DFT results

SevenNet-0 (machine-learned potential) gives GaAlNSb (space group Pmm2) (remark: doubtful: it relaxed to a cell whose proportions differ from the given one's by over 8%) a lowest optical phonon frequency at Γ (imaginary shown as negative) of 62.73 1/cm. When unstrained HfSiO4 (phase not stated) is measured, the electronic permittivity is 3.8. DFT (PBE) gives hafnium orthosilicate (space group F$\bar{4}$3m) (under biaxial strain of -0.75% in the (001) plane) a lowest optical phonon frequency at Γ (imaginary shown as negative) of 30.46 1/cm, a relative permittivity ε$_r$ (electronic contribution, averaged over directions) of 2.233, a long-wavelength refractive index n$_∞$ averaged over polarisation directions of 1.494 and a birefringence Δn (n$_e$ − n$_o$) of 0.010. PET-OMat-S (machine-learned potential) predicts that Na5Sb5P6H2 (space group Cm) has a lowest optical phonon frequency at Γ (imaginary shown as negative) of 44.33 1/cm. MACE-MPA-0 (machine-learned potential) predicts that ordered Hf$_{0.5}$Zr$_{0.5}$Si$_2$ (space group Amm2) has a lowest optical phonon frequency at Γ (imaginary shown as negative) of 118.6 1/cm. DFT (LDA) gives CuSnS2 (space group P4mm) a lowest optical phonon frequency at Γ (imaginary shown as negative) of 65.18 1/cm. PET-MAD-S 1.6 (machine-learned potential) predicts that MoW$_2$Si$_6$ (space group C2/m) has a lowest optical phonon frequency at Γ (imaginary shown as negative) of 128.4 1/cm. PET-MAD-S 1.6 (machine-learned potential) predicts that MgSrI$_4$ (space group R$\bar{3}$m) has a lowest optical phonon frequency at Γ (imaginary shown as negative) of -146.0 1/cm. MACE-MPA-0 (machine-learned potential) gives GeSi$_{11}$ (space group Cm) a lowest optical phonon frequency at Γ (imaginary shown as negative) of 104.4 1/cm. PET-OMat-S (machine-learned potential) gives In5GaP6 (space group Pm) a lowest optical phonon frequency at Γ (imaginary shown as negative) of 48.33 1/cm. DFT (PBEsol) predicts that NiMo (space group P4/mmm) (under biaxial strain of +1.6% in the (001) plane) has a lowest optical phonon frequency at Γ (imaginary shown as negative) of 181.6 1/cm. SevenNet-0 (machine-learned potential) gives MgPbLi$_2$P$_2$O$_8$ (space group P$\bar{3}$) a lowest optical phonon frequency at Γ (imaginary shown as negative) of -38.45 1/cm. PET-OMat-S (machine-learned potential) predicts that ScAgSTe (space group P1) has a lowest optical phonon frequency at Γ (imaginary shown as negative) of 19.19 1/cm. DFT (PBEsol) gives CsGeI$_2$Br (space group Pmmm) (ε$_{biax}$ = +2% in the (001) plane, all other strains zero) a lowest optical phonon frequency at Γ (imaginary shown as negative) of -97.37 1/cm. PET-OMat-S (machine-learned potential) predicts that GaCr$_3$P (space group P$\bar{4}$2$_1$m) has a lowest optical phonon frequency at Γ (imaginary shown as negative) of -75.98 1/cm. DFT (PBEsol) gives lanthanum copper oxyselenide (space group P4/nmm) (under biaxial strain of -0.5% in the (110) plane) a lowest optical phonon frequency at Γ (imaginary shown as negative) of 55.88 1/cm, a relative permittivity ε$_r$ (electronic contribution, averaged over directions) of 8.294 and a long-wavelength refractive index n$_∞$ averaged over polarisation directions of 2.880. PET-OMAD-S (machine-learned potential) gives SnC (space group P63mc) a lowest optical phonon frequency at Γ (imaginary shown as negative) of 68.61 1/cm. DFT (PBE) predicts that LaAgO2 (space group P63/mmc) (at 5 GPa) has a lowest optical phonon frequency at Γ (imaginary shown as negative) of 11.20 1/cm, a relative permittivity ε$_r$ (electronic contribution, averaged over directions) of 4.840 and a long-wavelength refractive index n$_∞$ averaged over polarisation directions of 2.200. In experiments on PbTiO3 (P4mm), the electronic permittivity is 6.25. In experiments on PbTiO3 (tetragonal, P4mm), the refractive index is 2.75 (at 589 nm). DFT (PBE) gives cubic perovskite lead titanium oxide (Pm-3m starting model) a lowest optical phonon frequency at Γ (imaginary shown as negative) of -183.6 1/cm, a relative permittivity ε$_r$ (electronic contribution, averaged over directions) of 8.545, a long-wavelength refractive index n$_∞$ averaged over polarisation directions of 2.923 and a birefringence Δn (n$_e$ − n$_o$) of 0.000. SevenNet-0 (machine-learned potential) predicts that In$_6$ZnSiN$_8$ (space group P3m1) has a lowest optical phonon frequency at Γ (imaginary shown as negative) of 65.60 1/cm. DFT (r2SCAN) gives GaSrGeH (space group P3m1) a lowest optical phonon frequency at Γ (imaginary shown as negative) of 115.5 1/cm. MACE-MPA-0 (machine-learned potential) gives RuAs2 (space group Pnnm) (on the lattice of RuP2) a lowest optical phonon frequency at Γ (imaginary shown as negative) of 120.4 1/cm. PET-OMat-S (machine-learned potential) predicts that SnPbGe$_2$ (space group P3m1) has a lowest optical phonon frequency at Γ (imaginary shown as negative) of 22.63 1/cm. PET-OMAD-S+D3(BJ) (machine-learned potential) gives ordered AlP$_{0.5}$As$_{0.5}$ (space group R3m) a lowest optical phonon frequency at Γ (imaginary shown as negative) of 75.35 1/cm. RPBE gives ordered In$_{0.5}$Al$_{0.5}$P$_{0.5}$As$_{0.5}$ (space group P3m1) a lowest optical phonon frequency at Γ (imaginary shown as negative) of 70.54 1/cm. DFT (PBE) predicts that Ga$_2$NP (space group P$\bar{4}$m2) has a lowest optical phonon frequency at Γ (imaginary shown as negative) of 126.9 1/cm. DFT (PBEsol) gives trigonal tellurium (space group P3$_1$21) (uniaxial strain ε = +1.2% along [1$\bar{1}$00]) a lowest optical phonon frequency at Γ (imaginary shown as negative) of 80.27 1/cm. MACE-MPA-0 (machine-learned potential) gives Al$_6$NbTa$_2$ (space group C222) a lowest optical phonon frequency at Γ (imaginary shown as negative) of -65.81 1/cm. Tersoff (force field) predicts that GeSi3 (space group C2) (-4.5% biaxial strain in the (001) plane, other dimensions held) has a lowest optical phonon frequency at Γ (imaginary shown as negative) of 150.1 1/cm. Measurements on unstrained LiCl (Fm-3m) find an electronic permittivity of 2.75 and a refractive index of 1.662 (at 589.3 nm, immersion method). DFT (PBEsol) predicts that rock-salt LiCl (space group Fm-3m) (+2% biaxial strain in the (110) plane) has a lowest optical phonon frequency at Γ (imaginary shown as negative) of 164.1 1/cm, a relative permittivity ε$_r$ (electronic contribution, averaged over directions) of 3.042 and a long-wavelength refractive index n$_∞$ averaged over polarisation directions of 1.744. GFN1-xTB (tight binding) predicts that ordered AlAs$_{0.75}$Sb$_{0.25}$ (space group R3m) (under 4 GPa) has a lowest optical phonon frequency at Γ (imaginary shown as negative) of -40.94 1/cm. PET-OMat-S (machine-learned potential) predicts that ordered Sn$_{0.5}$Ge$_{0.5}$ (space group P6$_3$mc) (uniaxial strain ∥ [11$\bar{2}$0]: +1.6%, transverse dimensions constant) has a lowest optical phonon frequency at Γ (imaginary shown as negative) of 33.30 1/cm. SevenNet-0+D3(BJ) (machine-learned potential) gives ordered Ga$_{0.625}$Al$_{0.375}$Se$_{0.75}$S$_{0.25}$ (space group P3m1) a lowest optical phonon frequency at Γ (imaginary shown as negative) of 10.93 1/cm.